Computed values

According to DFT-LDA, magnesium hexafluorotitanate (MgTiF$_{6}$) (space group No. 148) has an average volume per atom of 13 A^3/atom.
According to r²SCAN, Au$_{4}$K$_{4}$Se$_{2}$TeS (space group No. 44) has an average volume per atom of 31 A^3/atom.
According to HSE, W$_{10}$AlNb (space group No. 2) has an average volume per atom of 16 A^3/atom.
At the r2SCAN+rVV10 level, AgCuCa$_{10}$ (space group No. 139) ((110)-plane biaxial strain: +2.4%) shows an average volume per atom of 37 A^3/atom.
At the GGA-PBEsol level, TaTiSiC3 (space group P3m1) shows an average volume per atom of 12 A^3/atom.
According to GGA-PBEsol, In$_{2}$AuAg (space group No. 38) has an average volume per atom of 20 A^3/atom.
According to r²SCAN, CsRbKP (space group F-43m) has an average volume per atom of 35 A^3/atom.
According to r²SCAN, Ba$_{2}$SeS$_{2}$ (space group No. 12) has an average volume per atom of 31 A^3/atom.
At the HSE level, Pd$_{3}$Ca$_{2}$Si (space group No. 166) shows an average volume per atom of 18 A^3/atom.
At the r²SCAN level, Sr$_{4}$SiGeO$_{8}$ (space group No. 22) shows an average volume per atom of 16 A^3/atom.
According to GGA-PBEsol, AlInPSb (space group No. 160) has an average volume per atom of 27 A^3/atom.
According to GGA-PBEsol, SnSr$_{2}$F$_{8}$ (space group No. 12) has an average volume per atom of 16 A^3/atom.
At the r²SCAN level, B2 MgAu ((001)-plane biaxial strain: +0.75%) shows an average volume per atom of 18 A^3/atom. In the lab, unstrained MgAu (Pm-3m) shows a volume of 17.48 Å³/atom (diffraction).
At the DFT-LDA level, Cs$_{2}$TeCl$_{4}$I$_{2}$ (space group No. 139) (at p = 4.5 GPa) shows an average volume per atom of 29 A^3/atom.
According to MS-PBEl, ordered Ta$_{1.5}$Nb$_{0.5}$W (space group No. 123) has an average volume per atom of 17 A^3/atom.
At the r2SCAN+rVV10 level, orthorhombic germanium monoselenide ((001)-plane biaxial strain: -1%) shows an average volume per atom of 23 A^3/atom. In the lab, unstrained GeSe (Pnma) shows a volume of 22.57 Å³/atom (diffraction).
At the GGA-PBEsol level, AuSr$_{2}$ (space group No. 164) shows an average volume per atom of 40 A^3/atom.
At the GGA-PBEsol level, Zn$_{2}$LaBaSi$_{2}$ (space group No. 164) ((0001)-plane biaxial strain: -1%) shows an average volume per atom of 23 A^3/atom.
According to PET-OMat-S (machine-learned potential), LiAgTe (space group No. 62) has an average volume per atom of 24 A^3/atom.
At the mBEEF level, Mg2Pb4TeSSe4 (space group C2/m, No. 12) shows an average volume per atom of 27 A^3/atom.
According to DFT-LDA, Au$_{2}$Cs$_{3}$I (space group No. 71) has an average volume per atom of 45 A^3/atom.
At the r2SCAN+rVV10 level, Ir$_{3}$Cu (space group No. 65) shows an average volume per atom of 14 A^3/atom.
At the DFT-LDA level, AlIn$_{2}$P$_{2}$As (space group No. 8) shows an average volume per atom of 24 A^3/atom.
At the r²SCAN level, Pb3MgSe2Te2 (space group R3m) shows an average volume per atom of 30 A^3/atom.